{"compound": "cubic GaP", "method": "HSE06@PBE", "computed band gap [eV]": 2.27, "lab value": "band gap = 2.3 eV (zinc-blende, indirect)"}
{"compound": "GeSi3O8", "space_group": "C2/m", "method": "r2SCAN", "computed band gap [eV]": 4.54}
{"compound": "ZnO", "space_group": "P42/mnm", "system": "+2% uniaxial strain along [001], other dimensions held", "method": "HSE06@PBE", "computed band gap [eV]": 2.47, "lab value": "unstrained ZnO (P63mc): band gap = 3.3 eV (298 K)"}
{"compound": "CoAgAlAs", "space_group": "Pm", "system": "-2.25% biaxial strain in the (001) plane, other dimensions held", "method": "PBE", "computed band gap [eV]": 0.00}
{"compound": "Cd5Se3Te2", "space_group": "Imm2", "method": "PBE0@PBE", "computed band gap [eV]": 1.60, "lab value": "CdSe0.6Te0.4 (hexagonal, P63mc): band gap = 1.55 eV (film, optical absorption)"}
{"compound": "PbCuHfO4", "space_group": "I4mm", "method": "PBE+U", "computed band gap [eV]": 0.00}
{"compound": "MoSe2", "system": "2D sheet, with the lattice vectors of MoS2", "method": "PBE", "computed band gap [eV]": 1.36}
{"compound": "beta-RuTa", "method": "LDA", "computed band gap [eV]": 0.00}
{"compound": "Bi2O2Se", "space_group": "I4/mmm", "system": "-4.5% axial strain in the [001] direction", "method": "GW (G0W0 from PBE)", "computed band gap [eV]": 0.84}
{"compound": "Cd4SSe2Te", "space_group": "Pm", "method": "SCAN", "computed band gap [eV]": 0.61}
{"compound": "RuPd3", "space_group": "P-6m2", "system": "at 2 GPa", "method": "LDA", "computed band gap [eV]": 0.00}
{"compound": "ScAlAs2", "space_group": "P3m1", "system": "at 4 GPa", "method": "PBEsol", "computed band gap [eV]": 1.50}